Calculated properties

Task: estimate the LC-ωPBE result for LiEuPSe₄ in Ama2 (lattice parameters and atomic positions from r2SCAN+rVV10).
Answer: theoretical direct gap Eg^dir 6.33 eV
In experiments on LiEuPSe4 (Ama2), the optical gap is 2.0 eV (at an unstated temperature).

Task: estimate the hybrid DFT (HSE06) result for trigonal selenium.
Answer: theoretical direct gap Eg^dir 2.66 eV
Measurements on it find a smallest direct gap of 1.95 eV (at an unstated temperature).

Task: estimate the CAM-B3LYP result for Pb₂MnO₄ in P4̄2₁c (geometry: r2SCAN+U).
Answer: theoretical direct gap Eg^dir 5.63 eV

Task: estimate the DFT-PBE result for defect chalcopyrite zinc thiogallate in I4̄.
Answer: theoretical direct gap Eg^dir 2.25 eV